Simulation summary

3C-silver, pressure: 3 GPa by PBE → theoretical E_gap 0.0 eV [observed: Ag (Fm-3m) at ambient pressure: band gap = 0 eV (a metal, no gap)]